DFT results

Within HSE06 hybrid DFT, chalcopyrite silver aluminum disulfide in I-42d is found to have a calculated band gap of 3.19 eV. Experiment gives AgAlS2 (I-42d) a band gap of 3.13 eV (single crystal, room-temperature gap). Within PET-OMat-S (machine-learned potential), α-magnesium sesquicarbide (-2.4% equibiaxial strain in (001)) is found to have a mean atomic volume of 12.6 Å³ per atom. Within HSE06 hybrid DFT, TiCu2Sb in P4/mmm is found to have a formation energy per atom of -0.21 eV per atom. Within HSE12s, VRuGe in P-6m2 is found to have a D(E) averaged from about 0.2 eV below to about 0.2 eV above E_F of 0.495 states/eV per atom and a Fermi velocity averaged over the Fermi surface of 5.538 10⁵ m/s. Within HISS+SOC, ScCuS2 in R-3m is found to have a calculated band gap of 2.80 eV. In the lab, ScCuS2 (P3m1) shows a band gap of 2.05 eV (powder, diffuse reflection spectroscopy). Within SevenNet-l3i5 (machine-learned potential), Sr3OS2 in P-3m1 is found to have a compression modulus of 55 GPa. MgZr2Rh in P4mm (at 6 GPa) was studied in r2SCAN meta-GGA (remark: without LO-TO splitting), where its highest Γ-point phonon frequency equals 311 cm-1. SrAgSi3 in I4mm (+1.2% biaxial strain in the (110) plane) was studied in HSE06 hybrid DFT, where its lowest optical phonon frequency at Γ (imaginary shown as negative) equals 95.13 cm-1.